Computed values

compound; symmetry; case; theory; remark; result; experiment
Ni3Mn; P6_3/mmc; -; DFT-PBEsol; -; "spin polarization around the Fermi energy 9.40 %; Voigt–Reuss–Hill shear modulus 96.20 GPa; E_Hill 248.1 GPa; elastic stiffness constant C11 339.6 GPa; elastic stiffness constant C12 144.6 GPa; elastic stiffness constant C13 102.2 GPa"; -
Bi2NiMn6; P-62m; under biaxial strain of -1% in the (10-10) plane; rev-vdW-DF2; doubtful; spin polarization around the Fermi energy 27.94 %; -
Ga2Co3Mn; P-3m1; -; BEEF-vdW; doubtful; spin polarization around the Fermi energy 32.22 %; -
AuCu3InDy; R3m; -; DFT-r2SCAN; -; "spin polarization around the Fermi energy -86.31 %; largest single-site spin moment (m_max) 4.751 μ_B"; -
PtCoMnMg; P-43m; -; DFT-PBEsol; doubtful; spin polarization around the Fermi energy 34.22 %; -
Au3CuNi8; P-6m2; pressure: 1.5 GPa; DFT-PBEsol; doubtful; spin polarization around the Fermi energy -40.81 %; -
Ca3Fe2O5F2; I4/mmm; -; DFT-r2SCAN; -; "spin polarization around the Fermi energy -56.48 %; largest single-site spin moment (m_max) 3.918 μ_B"; -
Mn3Si; Pm-3n; -; OFR2; -; "spin polarization around the Fermi energy 43.76 %; largest single-site spin moment (m_max) 0.785 μ_B"; Mn3Si (Fm-3m): ordered moment 0.19 μB (single crystal, for Mn, single-crystal neutron diffraction)